According to PBE+U, ZrTiO4 (P21/m) has a calculated band gap of 3.36 eV. As measured, ZrTiO4 (alloy, Pbcn) has a band gap of 3.65 eV (diffuse reflectance at room temperature).
At the DFT (r2SCAN) level, the (001) surface plane of rhodium ditelluride (#205) (12.9-Å-thick slab) shows a calculated band gap of 0.00 eV. In the lab, bulk RhTe2 (Pa-3) shows a band gap of 0 eV (a metal, no gap).
At the DFT (r2SCAN) level, In4Ga2NSb5 (P3m1) shows a calculated band gap of 0.00 eV.
According to DFT (PBEsol), the (010) surface plane of Bi₃Sb (#8) (9.1-Å-thick slab) (remark: doubtful: the gap is so narrow that the bands may be crossed or inverted) has a calculated band gap of 0.10 eV.
According to HSE06+D3(BJ), A-gadolinia (remark: doubtful: the k-points may have missed a band edge, or a crossing of bands) has a calculated band gap of 5.58 eV. In the lab, Gd2O3 (Ia-3) shows a band gap of 5.2 eV.
At the PBE+D3(BJ) level, LiAuI₄ (#14) shows a calculated band gap of 0.50 eV.
According to DFT (PBEsol), the (10-10) surface plane of Re₂N (#194) (7.4-Å-thick slab) has a calculated band gap of 0.00 eV.
At the HSE06@PBE level, Ag₂AlF₅ (#123) shows a calculated band gap of 3.78 eV.
At the HSE03 level, pyrite-type iridium diselenide shows a calculated band gap of 0.00 eV. Experiment gives IrSe2 (orthorhombic, Pnma) an optical gap of 1.0 eV (polycrystal, p-type, approximate value).
According to HSE06@PBE, B₂AsSb (#115) has a calculated band gap of 1.39 eV.
According to PBE0, diamond-cubic germanium has a calculated band gap of 0.65 eV.
At the DFT (r2SCAN) level, the (10-10) surface plane of TiNb₃Ru₆Al₂ (#164) (11.3-Å-thick slab) shows a calculated band gap of 0.00 eV.
At the DFT (PBEsol) level, the (0001) surface of Cu2Al3 (P-3m1) (10.1 Å film) shows a calculated band gap of 0.00 eV.
According to r²SCAN+rVV10, YTaBr₈ (#3) has a calculated band gap of 1.64 eV.
According to PBE0@PBE, a 2D sheet of antimonselite (antimony triselenide) (2-layer-thick film) has a calculated band gap of 1.84 eV. Experiment gives bulk Sb2Se3 (Pnma) a band gap of 1.16 eV (indirect, optical absorption threshold).
At the HSEsol level, Y₃BiO₄Se₂ (#38) shows a calculated band gap of 2.54 eV.
According to hybrid DFT (HSE06), TiGe₂SiO₈ (#59) has a calculated band gap of 3.46 eV.
According to DFT (LDA), Ru2Al3 (I4/mmm) has a calculated band gap of 0.00 eV.
At the rev-vdW-DF2 level, a 2D sheet of Mo₄S₅SeTe₂ (#8) (2-layer-thick film) shows a calculated band gap of 0.68 eV.
According to PBE0, Mg2Si (Fm-3m) has a calculated band gap of 1.27 eV. In the lab, it shows a band gap of 0.77 eV (antifluorite, 0 K).
According to HSE06@PBE, the (110) surface of zinc-blende GaAs (F-43m) (12.2 Å film) has a calculated band gap of 1.45 eV. In experiments on bulk GaAs (zincblende, F-43m), the band gap is 1.42 eV (298 K).
According to DFT (PBE), the (11-20) surface plane of Mg₂Cd₂Se₃Te (#156) (11.0-Å-thick slab) has a calculated band gap of 1.72 eV.
At the PBE+D3 level, the (11-20) surface plane of ordered Mg₀.₅Hg₀.₅Se (#156) (6.4-Å-thick slab) shows a calculated band gap of 1.75 eV.
At the HSE06@PBE level, the (10-10) surface plane of α-gallium(III) nitride (8.4-Å-thick slab) shows a calculated band gap of 2.65 eV. Measurements on bulk GaN (P63mc) find a band gap of 3.4 eV (bulk).
According to HSE06@PBE, a 2D sheet of ordered Sn₀.₅Ge₀.₅Se (#11) (2-layer-thick film) has a calculated band gap of 1.13 eV.
According to HSE06@PBE, the (010) surface plane of zinc germanium nitride (#14) (12.7-Å-thick slab) has a calculated band gap of 2.91 eV. Experiment gives bulk ZnGeN2 (Pna21) a band gap of 3.42 eV (powder).
At the DFT (PBEsol) level, a (001)-oriented film of titanium monosilicide (about 10 Å thick, with vanadium in place of the outermost silicon) shows a calculated band gap of 0.00 eV.
According to PW91, sperrylite (platinum diarsenide) (remark: doubtful: the gap is so narrow that the bands may be crossed or inverted) has a calculated band gap of 0.03 eV. Experimentally, it has a band gap of 0.5 eV (ceramic, thermal gap, approximate, resistivity vs temperature).
According to DFT (PBE), the (10-10) surface plane of Ba₂TiNbS₆ (#164) (11.5-Å-thick slab) has a calculated band gap of 0.00 eV.
According to HSEsol, the (11-20) surface plane of zinc silicon nitride (#156) (4.6-Å-thick slab) has a calculated band gap of 2.34 eV.
At the DFT (PBEsol) level, a sheet of HfSe2 shows a calculated band gap of 0.78 eV.
At the PBE+D3 level, a 2D sheet of tetradymite-type Sb₂SeTe₂ (1L nanosheet) shows a calculated band gap of 0.71 eV. In the lab, bulk Sb2SeTe2 (R-3m) shows a band gap of 0.34 eV (296 K, optical transmission).